DFT results

Formula; Symmetry; Case; Theory; Remark; Result; experiment
SnGeSi5C; No. 82; -; TASK; -; theoretical band gap 0.88 eV; -
intermetallic RhCoCu2Al6; No. 156; -; HSE06 hybrid DFT; -; theoretical band gap 0.00 eV; -
HgZnS2 (mercury zinc sulfide); No. 31; -; Stillinger-Weber (force field); -; volume 22.3 Å³ per atom; -
Ti2FePt2CuAl2; No. 115; neutral Ti_Al, supercell size: 32 atoms, reference: pure elements; PET-OMat-S (machine-learned potential); -; formation energy 0.79 eV; -
InGa2Al2P5 (indium gallium aluminum phosphide); No. 8; (010) facet, 3.9 Å thick film; DFT (PBEsol); -; ionization potential 5.74 eV; -
intermetallic BaZn (110); No. 221; 16.9 Å thick film; r2SCAN meta-GGA; -; surface energy 0.50 J/m²; -
2H-AgAlO2; -; -; HSE06 hybrid DFT; -; volume 11.0 Å³ per atom; volume 11.09 Å³/atom (diffraction)
VH4O2ICl; No. 8; -; DFT (PBEsol); not the ground state; theoretical band gap 0.70 eV; -